SCAN run on ZnCdSe2 (space group P4/mmm) finished: calculated E_gap = 0.0 eV; vs measured: ZnCdSe2 (alloy, F-43m): band gap = 2.1 eV (experimental value quoted from Adachi's 2009 compilation)